Computed values

We ran r2SCAN meta-GGA on FeNi3 [Pmmm] and found that its 44 component of the elastic stiffness tensor in Voigt notation is 143 GPa, its 55 component of the elastic stiffness tensor in Voigt notation is 52.5 GPa and its 66 component of the elastic stiffness tensor in Voigt notation is 135 GPa.
When Ca3Ga2Ge4O14 [C2] is calculated with r2SCAN meta-GGA, the gallium 4s occupation number per atom is 0.5, the occupied Ga 4s band center relative to the valence band maximum is -5.38 eV, the gallium 4p occupation number per atom is 0.8, the occupied Ga 4p band center relative to the valence band maximum is -3.27 eV, the germanium 4s occupation number per atom is 0.6 and the occupied Ge 4s band center relative to the valence band maximum is -6.98 eV.
We ran r2SCAN meta-GGA on SrGa2S4 [Cccm] and found that its magnitude of C_Q(Ga) is 13.8 MHz and its highest pure quadrupole resonance frequency of gallium is 7.07 MHz.
When La2Ir2Si2C [C2/m] is calculated with r2SCAN meta-GGA, the lanthanum 5d occupation number per atom is 2.2, the occupied La 5d band center relative to the Fermi level is -2.90 eV, the lanthanum 4f occupation number per atom is 0.2, the occupied La 4f band center relative to the Fermi level is -1.94 eV, the iridium 5d occupation number per atom is 7.7 and the occupied Ir 5d band center relative to the Fermi level is -4.09 eV.
We ran r2SCAN meta-GGA on Sr2Rh5Cu5 [Pmmm] and found that its net magnetic moment μ is 0.00 μB per atom.
We ran HSE06 hybrid DFT on BaZnMo2O8 [P-3m1] and found that its calculated band gap is 5.73 eV.
When Rh2CoGa [Fm-3m] is calculated with r2SCAN meta-GGA, the m(Rh) is 0.50 Bohr magnetons, the m(Co) is 2.17 Bohr magnetons and the m(Ga) is -0.03 Bohr magnetons.
When YScPt6 [P4/mmm] is calculated with r2SCAN meta-GGA, the mean Bader atomic volume of yttrium is 12.1 Å³, the mean Bader atomic volume of scandium is 9.2 Å³ and the mean Bader atomic volume of platinum is 18.4 Å³.
We ran r2SCAN+U+rVV10 on RbLiFe2Cl8 [C2/m] and found that its largest sphere-integrated spin magnetic moment is 3.90 Bohr magnetons.
We ran r2SCAN meta-GGA on K3SbO4 [P2/c] and found that its electric field gradient (EFG) V_zz at antimony nuclei is 10.5 ×10²¹ V/m², its η_Q(Sb) is 0.32, its magnitude of C_Q(Sb) is 138 MHz and its highest pure quadrupole resonance frequency of antimony is 40.6 MHz.
We ran r2SCAN+U on MnIn2HfO6 [R3] and found that its largest sphere-integrated spin magnetic moment is 4.21 Bohr magnetons.
When Ba2Zn3GaAl4 [P-4m2] is calculated with r2SCAN meta-GGA, the G is 36.7 GPa, the E-modulus is 89.7 GPa, the ν is 0.22, the mass density is 4.80 g/cm3, the bulk modulus B is 53.9 GPa and the universal elastic anisotropy index is 0.33.
When Sc9Sn3N2 [P-3m1] is calculated with r2SCAN meta-GGA, the atomic volume is 19.2 Å³ per atom.
When Rb2Nb6VCl18 [R-3] is calculated with r2SCAN+U, the m* of holes parallel to the (001) plane is 13 m₀ and the hole eff. mass (c direction) is 4.0 m₀.
We ran r2SCAN meta-GGA on KV5Se8 [Cm] and found that its m_e* is 3.00 m₀.
When Mn2ZnIn [P4/mmm] is calculated with r2SCAN meta-GGA, the DOS at E_F is 0.40 per eV per atom.
We ran r2SCAN meta-GGA on CoNi2Zn [Cmmm] and found that its mean Bader atomic volume of cobalt is 11.0 Å³, its mean Bader atomic volume of nickel is 11.5 Å³ and its mean Bader atomic volume of zinc is 10.7 Å³.
When RbNaTaBr6 [P-31c] is calculated with r2SCAN+rVV10, the E_hull is 91 meV/atom, the cohesive energy (E_coh) is 3.50 eV/atom, the mass density is 4.01 g/cm3 and the ΔH_f (incl. SOC) is -1.362 eV/atom.
We ran r2SCAN+U shifted to the HSE06 gap on MnTi(BO3)2 [R-3] and found that its direct optical absorption onset E_onset at 1 μm⁻¹ is 3.39 eV, its calculated absorption edge offset above E_g is 0.03 eV, its direct optical absorption onset E_onset at 10 μm⁻¹ is 3.51 eV, its α at 589 nm (direct transitions only) is 0.00 per μm and its theoretical maximum power conversion efficiency of a 0.5 μm thick solar cell from direct absorption is 1.7 %.
We ran r2SCAN+U on NaUO3 [Pnma] and found that its bulk modulus B is 92 GPa.
We ran r2SCAN meta-GGA on Na2Si2O5 [Pbcn] and found that its electron DOS effective mass is 0.51 m₀, its 300 K effective density of conduction-band states N_C is 9.2e+18 cm^-3, its energy separation to the next conduction band is 0.55 eV, its hole effective mass is 7.6 m₀, its valence-band density-of-states effective mass is 9.5 m₀ and its 300 K effective density of valence-band states N_V is 7.3e+20 cm^-3.
When BaPtS3 [P63/mmc] is calculated with r2SCAN meta-GGA (remark: elastically unstable), the mass density is 5.97 g/cm3.
When Y3Cu9Al2 [Immm] is calculated with r2SCAN meta-GGA, the 44 component of the elastic stiffness tensor in Voigt notation is 46.0 GPa, the 55 component of the elastic stiffness tensor in Voigt notation is 29.9 GPa and the 66 component of the elastic stiffness tensor in Voigt notation is 46.8 GPa.
We ran r2SCAN+rVV10 shifted to the HSE06 gap on NH4I3 [Pnma] and found that its refractive index extrapolated to infinite wavelength is 2.35, its optical permittivity ε_opt is 5.50, its real part of the complex refractive index at 589 nm is 2.70, its zero-frequency electronic birefringence Δn(0) is 0.868, its birefringence at 589 nm is 1.363 and its direct optical absorption onset E_onset at 1 μm⁻¹ is 2.65 eV.
When Sr2ZnMoO6 [C2/m] is calculated with HSE06 hybrid DFT, the calculated band gap is 3.62 eV. In experiments on Sr2ZnMoO6 (I4/m), the band gap is 2.7 eV (powder, diffuse reflectance).
We ran r2SCAN meta-GGA on FeRhGa2 [P4/mmm] and found that its gallium 4p occupation number per atom is 2.2 and its occupied Ga 4p band center relative to the Fermi level is -4.50 eV.
We ran r2SCAN+U on Ag3CrI2F6 [C2/m] and found that its net magnetic moment μ is 0.00 μB per atom.
When Cu2NpBr6 [P21/c] is calculated with r2SCAN+rVV10, the nearest-neighbour Cu–Br distance is 2.34 angstrom and the nearest-neighbour Np–Br distance is 2.78 angstrom.
When Ba3GeN [C2/m] is calculated with r2SCAN+rVV10, the 44 component of the elastic stiffness tensor in Voigt notation is 10.1 GPa, the 55 component of the elastic stiffness tensor in Voigt notation is 7.3 GPa, the 66 component of the elastic stiffness tensor in Voigt notation is 2.4 GPa, the 15 component of the elastic stiffness tensor in Voigt notation is -11.4 GPa, the 25 component of the elastic stiffness tensor in Voigt notation is -0.7 GPa and the 35 component of the elastic stiffness tensor in Voigt notation is -5.2 GPa.
We ran r2SCAN+U on Ca2Cr3O8 [P-1] and found that its T_C is 132 K, its magnetic transition temperature from mean-field theory (MFT) is 300 K, its Weiss constant θ is 298 K, its spin-wave bandwidth is 139 meV, its stiffness constant D in the magnon dispersion E = Dq² is 53 meV Å² and its exchange stiffness parameter is 0.83 pJ/m.
We ran r2SCAN+rVV10 on Ra3NBr3 [C2/m] and found that its E_hull is 30 meV/atom, its cohesive energy (E_coh) is 3.83 eV/atom, its mass density is 5.81 g/cm3 and its ΔH_f (incl. SOC) is -1.788 eV/atom.
When ordered Ba0.5Sr0.5BiO3 [P21] is calculated with r2SCAN meta-GGA, the mean Bader charge on barium atoms is 1.59 e, the mean Bader charge on strontium atoms is 1.64 e, the mean Bader charge on bismuth atoms is 2.24 e and the mean Bader charge on oxygen atoms is -1.29 e.